Within rVV10, triclinic C2H7N3O2 (P-1) (under 2 GPa pressure) is found to have a conduction-band effective mass of 3.01 m0.

cubic CuTlF3 (Pm-3m) was studied in r²SCAN+rVV10, where its E_form equals -1.90 eV atom⁻¹.

Within r2SCAN, m-zirconia (uniaxially strained by -1.5% along [001]) (remark: doubtful) is found to have a hole eff. mass (directional harmonic avg.) of 2.934 m0.

rhombohedral ReKBr6 (R-3) (-3% (0001) biaxial strain) was studied in PBEsol+SOC, where its average DOS within approximately ±0.2 eV of the Fermi level equals 0.561 states/eV per atom, its maximum atom-resolved spin moment equals 1.396 Bohr magnetons and its maximum magnitude of the site-projected orbital moment equals 0.203 Bohr magnetons.

rhombohedral PdMo (R-3m) was studied in RPA@r²SCAN, where its E_form equals 0.08 eV atom⁻¹.

Within N12, tetragonal W3V4 (I4/mmm) (+3.6% [110]/[001] shear strain) is found to have an average DOS within approximately ±0.2 eV of the Fermi level of 1.002 states/eV per atom.

monoclinic Pb2CaO5 (C2/c) was studied in PBEsol, where its conduction-band effective mass equals 0.21 m0.

rhombohedral AlIn6N3As4 (R3m) was studied in rMS-RPBEl (remark: doubtful: it includes the strain energy of another functional's geometry), where its E_form equals 0.28 eV atom⁻¹.

Within PBEsol+D3, trigonal LiCsGeF6 (P312) (remark: doubtful) is found to have a hole eff. mass (directional harmonic avg.) of 2.872 m0.

Within HSE06, Rb3RhO4 (I4/mmm) (-3% uniaxial strain along [100], other dimensions held) is found to have a maximum atom-resolved spin moment of 0.920 Bohr magnetons.

tetragonal Pt9MnHf2 (P4/mmm) was studied in AM05 (remark: doubtful: it includes the strain energy of another functional's geometry), where its E_form equals -0.84 eV atom⁻¹.

Within PET-OMAD-S (machine-learned potential), rhombohedral Ta2HfSi2C5 (R3m) is found to have a volume of 12.9 Å3/atom.

tetragonal AuUSb2 (P4/nmm) (+1% (001) biaxial strain) was studied in PBEsol, where its unit cell dimension a equals 4.390 Å, its c equals 9.550 Å, its calculated density equals 12.24 g/cm³, its mean nearest-neighbour distance equals 3.011 Å, its minimum distance from U to its nearest neighbors equals 3.142 Å and its maximum distance from U to its first-shell neighbors equals 3.246 Å. Measurements on unstrained AuUSb2 (P4/nmm) find a = 4.375, c = 9.831 Å.

Within GW (G0W0 from r²SCAN), rhombohedral Ga6BAs7 (R3m) is found to have a calculated minimum direct band gap of 0.662 eV.

monoclinic B5N3As2 (Cm) was studied in MACE-MPA-0 (machine-learned potential) (remark: doubtful: it relaxed to a cell whose proportions differ from the given one's by over 8%), where its GH equals 127.7 GPa, its isotropic Young's modulus in the Voigt–Reuss–Hill (VRH) scheme equals 316.7 GPa, its Poisson's ratio from the Hill-averaged bulk and shear moduli equals 0.240, its empirical Vickers hardness estimate equals 19.29 GPa, its longitudinal acoustic velocity (polycrystalline average) equals 8.942 km/s and its aggregate shear-wave velocity VS equals 5.231 km/s.

inverse Heusler Fe2CoSi (F-43m) (+3% biaxial strain in the (001) plane) was studied in r2SCAN, where its volume equals 11.1 Å3/atom.

Within PET-MAD-S 1.6 (machine-learned potential), Pb2SrCaSe4 (P2/m) is found to have a GH of 29.41 GPa, an isotropic Young's modulus in the Voigt–Reuss–Hill (VRH) scheme of 73.31 GPa, a Poisson's ratio from the Hill-averaged bulk and shear moduli of 0.246, a longitudinal acoustic velocity (polycrystalline average) of 3.782 km/s, an aggregate shear-wave velocity VS of 2.195 km/s and a θD from elastic constants of 235.6 K.

Within r²SCAN+D3(BJ), triclinic FeTeCl7 (P1) (under 8 GPa pressure) is found to have a volume of 21.5 Å3/atom. Experiment gives FeTeCl7 (P1) at ambient pressure a volume of 29.35 Å³/atom (diffraction).

orthorhombic CdPb3SSe3 (Imm2) (uniaxially strained by +2% along [100], zero transverse strain) was studied in r²SCAN+rVV10, where its hole eff. mass (directional harmonic avg.) equals 0.254 m0, its strain energy equals 3.058 meV/atom and its uniaxial stress (tension positive) equals 1.795 GPa.

trigonal ZrHf3Se7Te (P3m1) was studied in rev-vdW-DF2, where its volume equals 25.5 Å3/atom.

orthorhombic Au3Ta (Pmmn) was studied in r2SCAN, where its calculated density equals 18.58 g/cm³, its mean nearest-neighbour distance equals 2.787 Å, its unit cell dimension a equals 4.716 Å, its unit-cell edge length b equals 6.092 Å, its c equals 4.802 Å and its mean distance d_avg of the 12 nearest atoms from the Au site equals 2.906 Å.

Within rVV10, trigonal V2Pd3S8 (P-3m1) is found to have a conduction-band effective mass of 0.94 m0.

Within HSE06, tetragonal HfAg3NaS4 (P-42m) is found to have a volume of 25.6 Å3/atom.

tetragonal Ni6CrP (P4/mmm) was studied in PBEsol, where its net magnetic moment μ equals 0.31 μB/atom.

Within r2SCAN, hexagonal Al3MnNiPtZr3 (P-6) (remark: doubtful) is found to have an average DOS within approximately ±0.2 eV of the Fermi level of 0.604 states/eV per atom.

Within r2SCAN, tetragonal YAgTe2 (I-42d) is found to have a calculated density of 5.053 g/cm³, a mean nearest-neighbour distance of 2.862 Å, a unit cell dimension a of 6.595 Å, a c of 13.66 Å and a mean distance d_avg of the 4 nearest atoms from the Y site of 2.951 Å. Experimentally, YAgTe2 (trigonal, CuScS2 type, P3m1) has a density of 6.6 g/cm³ (X-ray).

tetragonal NbHf4N4 (I4/m) was studied in PET-OMAD-S (machine-learned potential), where its volume equals 12.3 Å3/atom.

hexagonal titanium dioxide (TiO2) (P6222) was studied in HSE06, where its calculated minimum direct band gap equals 5.199 eV. In the lab, TiO2 (anatase, I41/amd) shows a smallest direct gap of 3.5 eV.

L12 TiPt3 (Pm-3m) (-0.5% uniaxial strain along [001]) was studied in optB88-vdW, where its average Fermi velocity equals 2.199 10⁵ m/s, its strain energy equals 0.239 meV/atom and its uniaxial stress (tension positive) equals -1.034 GPa.

Within r²SCAN-L, Ta8Co (I4/mmm) (-3% biaxial strain in the (001) plane) is found to have an average DOS within approximately ±0.2 eV of the Fermi level of 0.842 states/eV per atom.

Mg3Y4Ag (P4/mmm) (-1.5% biaxial strain in the (110) plane) was studied in r2SCAN, where its calculated electronic band gap equals 0.00 eV.

Within r2SCAN, tetragonal Cu4Y2Sb5 (I4/mmm) is found to have a unit cell dimension a of 4.298 Å, a c of 25.69 Å, a calculated density of 7.284 g/cm³ and a mean nearest-neighbour distance of 2.793 Å.